Simulation summary

[DFT (LDA)] TaHfS₂Te₂ (P2/m), freestanding sheet, thickness of 2 layers: work function φ = 4.90 eV
[r²SCAN+D3(BJ)+SOC] Al₄Ga₄As₃Sb₅ (P1), Zn on the Ga site (Zn_Ga) (site 1 of 4), 1-in-8 replacement (remark: doubtful: it includes the strain energy of another functional's geometry): substitutional energy = 0.31 eV
[DFT-PBE] BaSi₆ (Cmcm): density of states N(E) averaged over approximately E_F ± 0.4 eV = 0.303 states/eV per atom
[DFT-r2SCAN] hcp technetium: density of states N(E) averaged over approximately E_F ± 0.2 eV = 0.922 states/eV per atom, mean Fermi speed = 5.372 10⁵ m/s
[PW91] Ni₂HfSi₂ (I4/mmm): calculated bandgap = 0.00 eV
[DFT-PBE] CoCuTe4 (P21/c), (001) surface, 9.5 Å film: density of states N(E) averaged over approximately E_F ± 0.2 eV = 0.670 states/eV per atom
[DFT-PBE] Mg₃SSeTe (112̄0) (P3m1), slab thickness = 8.6 Å: E_vac − E_CBM = 3.40 eV
[CHGNet 0.3.0 (machine-learned potential)] copper indium ditelluride (CuInTe₂) (I4̄2d): mean atomic volume = 31.2 Å^3/atom; vs measured: volume 29.33 Å³/atom (diffraction)
[DFT-PBE] fcc cobalt metal (1 1 0), slab thickness = 6.1 Å: magnetization M = 1.72 μB per atom
[SCAN] As2Se3 (C2/m): calculated bandgap = 0.63 eV; vs measured: As2Se3 (amorphous): optical gap 1.73 eV (300 K, bulk glass)
[DFT-PBEsol] AlGa₄As₅ (1 0 0) (I4̄), slab thickness = 4.5 Å: work function φ = 4.63 eV
[DFT-PBE] ZnMgO₂ (112̄0) (R3m), slab thickness = 9.7 Å: ionization potential (IP) = 5.53 eV